Formula	Symmetry	System	Theory	Result	measured
aluminum gallium nitride AlGa$_{3}$N$_{4}$	P3m1	-	DFT (PBEsol)	volume 11.1 Å^3/atom	-
BaB2ZrO6	R-3	-1% biaxial strain in the (0001) plane	PET-OMAD-S+D3(BJ) (machine-learned potential)	volume 12.7 Å^3/atom	unstrained BaB2ZrO6 (R3c): volume = 13.07 Å³/atom (diffraction)
indium gallium aluminum nitride In$_{4}$Ga$_{3}$AlN$_{8}$	Pm	+2% equibiaxial strain in (001)	PET-OMAD-S (machine-learned potential)	E(ε) − E(0) 7.744 meV per atom; mean in-plane normal stress in the tension-positive convention 4.675 GPa	-
Co$_{5}$Cu$_{3}$ intermetallic	Fmm2	-	MEAM (force field)	volume 11.5 Å^3/atom	-
hafnium titanium silicide HfTiSi$_{4}$	Amm2	shear strain of +1.2% between the [010] and [100] directions	PET-OMat-S (machine-learned potential)	E(ε) − E(0) 0.765 meV per atom; τ 1.301 GPa	-
cesium potassium chromium arsenide CsKCr$_{4}$As$_{4}$	C2/m	at a pressure of 4 GPa	DFT (PBE)	DOS within ~0.2 eV of E$_{F}$ 0.312 states/eV per atom	-
CSi$_{3}$	P3m1	-	Tersoff (force field)	lowest zone-center optical phonon frequency (negative if imaginary) 201.2 cm⁻¹	-
cubic GaSb	-	-	DFT (PBEsol)	modulus of rigidity (Hill average) 30.62 GPa; E$_{Hill}$ 76.58 GPa; C11 80.20 GPa; C12 36.57 GPa; C44 38.44 GPa; Poisson's ratio (Hill) 0.250	shear modulus = 34.2 GPa (isotropic average of measured elastic constants), Young's modulus = 88 GPa (zincblende, isotropic polycrystal average), C11 = 88.42 GPa (zincblende, 298 K), C12 = 41.43 GPa (zinc blende), C44 = 43.2 GPa (cubic), Poisson's ratio = 0.31 (zincblende)